{"formula": "half-Heusler ZrNiPb", "case": "(111) face, no spin", "xc": "r²SCAN", "specific surface energy [J m⁻²]": 1.71}
{"formula": "Mg3SiO4F2 norbergite", "xc": "r²SCAN+rVV10", "volume per atom [Å3/atom]": 10.4, "experiment": "volume = 10.38 Å³/atom (296 K, diffraction)"}